First-principles data

At the PBEsol level, a neutral Se vacancy (site 1 of 2) in NaPt2Se3 in P63mc (24-atom cell) shows a mean outward relaxation of the nearest neighbours around the defect of -0.178 Å and a displacement d_max of the most displaced host atom of 0.488 Å.
At the rev-vdW-DF2 level, the (010) ordered In₀.₆Ga₀.₂Al₀.₂P surface in Imm2 (4.0 Å slab) shows a computed electronic band gap of 1.61 eV.
At the PET-OMat-S (machine-learned potential) level, the (112̄0) ordered Sn₀.₂₅Si₀.₇₅C surface in P3m1 (6.4 Å slab) shows a surface energy γ of 1.94 J m⁻².
At the PW91 level, a neutral O vacancy in CdSnMoO₆ in P312 (supercell size: 27 atoms) (remark: doubtful: the moment doesn't fit the electron count, so bands are partly filled on this k-mesh) shows a computed largest energy gap near the Fermi level of 1.754 eV and a computed energy gap between occupied and unoccupied states of 0.000 eV.
At the SCAN level, a neutral La vacancy in LaAu2 in Imma (24-atom cell) shows an average DOS within approximately ±0.4 eV of the Fermi level of 0.624 states/eV per atom.
At the rSCAN level, In3AlGa2N6 in P31m shows a CBM effective mass of 0.13 m_e.
Experiment gives Cd5ZnO6 (alloy, Fm-3m) a band gap of 1.09 eV (film, ARPES). According to HSE03, a neutral Cd vacancy (site 1 of 3) in Cd₅ZnO₆ in P3̄m1 (supercell size: 36 atoms) has a computed largest energy gap near the Fermi level of 0.695 eV, a computed energy gap between occupied and unoccupied states of 0.000 eV, a M_tot per cell of 2.005 Bohr magnetons and a largest single-site spin moment (m_max) of 0.205 Bohr magnetons.
At the PBEsol level, W2CrMoO12 in Amm2 shows a crystal density of 5.402 g cm⁻³, a mean NN distance of 1.769 Å, a lattice constant a of 7.378 Å, a b-axis lattice constant of 7.425 Å, a c lattice constant of 7.942 Å and a mean nearest-neighbour (NN) distance of molybdenum for a coordination number of 5 of 1.859 Å.
According to HSE06, a neutral Sn-on-Pb antisite (site 1 of 2) in Pb₂SnTiO₆ in R3m (supercell size: 30 atoms) has a computed largest energy gap near the Fermi level of 3.265 eV and a computed energy gap between occupied and unoccupied states of 3.265 eV.
According to PET-MAD-S 1.6 (machine-learned potential), the (100) ordered TiSi₀.₅Ge₀.₅ surface in C2/m (6.5 Å slab) has a surface energy γ of 1.03 J m⁻².
According to HSE06@PBE, the (001) B1 yttrium mononitride surface (9.8 Å slab) has an ionization potential (IP) of 3.91 eV.
According to MACE-MPA-0 (machine-learned potential), a neutral Al-on-Sc antisite in ScGa₂AlO₆ in R3 (relative to the pure elements, supercell of 40 atoms) has a defect formation enthalpy ΔH_f of 1.24 eV.
According to PET-MAD-S 1.6+D3(BJ) (machine-learned potential), In₂Ga₃AlP₆ in C2 has a polycrystalline shear modulus in the Voigt-Reuss-Hill approximation of 42.18 GPa, a VRH-averaged elastic modulus E of 106.8 GPa, a highest zone-center phonon frequency of the computed cell of 421.9 cm-1, a Hill-averaged Poisson ratio of 0.266, a theoretical Vickers hardness (H_v, empirical model) of 6.369 GPa and a longitudinal sound velocity v_l (polycrystalline) of 5.640 km s⁻¹.
At the PBEsol level, a neutral Ga vacancy in Li4Au2GaAs in R3m (32-atom cell) shows a mean outward relaxation of the nearest neighbours around the defect of -0.142 Å and a displacement d_max of the most displaced host atom of 0.458 Å.
At the PBEsol level, the (100) CoCuGe₂ surface in Pmn2₁ (3.5 Å slab) shows a mean NN distance of 2.345 Å, a slab thickness d between the centres of the outermost atoms of 2.539 Å and a minimum nearest-neighbour distance of 2.345 Å.
According to PBEsol, substitutional P on the Se site in ordered MgSe₀.₂₅Te₀.₇₅ in P4̄m2 (1-in-4 replacement) has a ΔE_sub of 2.70 eV.
According to PBEsol, an ultrathin sheet of 1T-chromium ditelluride (3L) has an average DOS within approximately ±0.2 eV of the Fermi level of 0.581 states/eV per atom, a spin polarisation near the Fermi level of 51.98 % and a largest single-site spin moment (m_max) of 2.632 Bohr magnetons.
According to PBE+D3(BJ), Janus SnSSe in P3m1 has a lattice constant a of 3.755 Å, a c lattice constant of 5.911 Å, a crystal density of 5.287 g cm⁻³, a mean NN distance of 2.643 Å and an average interlayer distance d of 5.911 Å.
At the PET-OMat-S (machine-learned potential) level, a neutral Se vacancy (site 2 of 3) in a sheet of ordered Sb₂S₀.₅Se₂.₅ (relative to the pure elements, supercell of 20 atoms) shows a defect formation enthalpy ΔH_f of 1.43 eV.
According to PBEsol, the (112̄0) Ga₃PAsSb surface in P3m1 (6.1 Å slab) has a mean NN distance of 2.430 Å, a slab thickness d between the centres of the outermost atoms of 4.936 Å and a minimum nearest-neighbour distance of 2.326 Å.
At the PBEsol level, a (001) film of TiSi2 (about 7 Å thick) shows an average DOS within approximately ±0.2 eV of the Fermi level of 0.457 states/eV per atom.
In the lab, WSi2 (I4/mmm) shows a work function of 4.62 eV. At the PW91 level, the (0001) hexagonal tungsten silicide surface (6.6 Å slab) shows a workfunction of 4.35 eV.
At the PBE level, ordered Sn₀.₅Ge₀.₅O₂ in P2₁/c shows a lattice constant a of 5.539 Å, a b-axis lattice constant of 4.693 Å, a c lattice constant of 5.554 Å, a crystal density of 6.358 g cm⁻³, a mean NN distance of 1.935 Å and a lattice angle β of the conventional cell of 112.5 degrees.
According to PBE0@PBE, Mg₃Cd₃Zn₆Se₈S₄ in Cm has a computed electronic band gap of 2.95 eV.
Measurements on NaBr (Fm-3m) find an electron affinity of 0.4 eV (experimental parameter quoted from the review by Poole et al.). At the r2SCAN level, the (110) surface of rock-salt NaBr in Fm-3m (4.2 Å film) shows a CBM depth below vacuum of 1.81 eV.
At the vdW-DF-cx level, Al₂Cl₃F₃ in Fmmm (remark: doubtful: it includes the strain energy of another functional's geometry) shows an E_f of -2.36 eV/atom.
According to PBE+D3(BJ), the (010) surface of GaAl2N3 in Imm2 (9.4 Å film) has a surface energy γ of 2.70 J m⁻².
According to PBEsol+D3, ordered Mg₀.₇₅Zn₀.₂₅Ge₀.₅Si₀.₅N₂ in P1 (remark: doubtful: it includes the strain energy of another functional's geometry) has an enthalpy of mixing ΔH_mix from the Pc end members Mg₂GeSiN₄ and Zn₂GeSiN₄ of -4.306 meV atom⁻¹.
At the EAM (force field) level, the (101̄0) CuAl₃ surface in P3̄m1 (4.8 Å slab) shows a surface energy γ of 0.98 J m⁻².
According to PBEsol, a (111) slab of C (carbon) in Fd3̄m (H-terminated 10.3 Å slab) has an ionization potential (IP) of 3.58 eV.
According to PBEsol, the (001) Ni₃Al₄ surface in C2/m (4.6 Å slab) (remark: doubtful) has an average DOS within approximately ±0.2 eV of the Fermi level of 0.635 states/eV per atom.
According to WC, the (001) surface of rammelsbergite (NiAs2) in Pnnm (8.9 Å film) has an average DOS within approximately ±0.2 eV of the Fermi level of 0.499 states/eV per atom.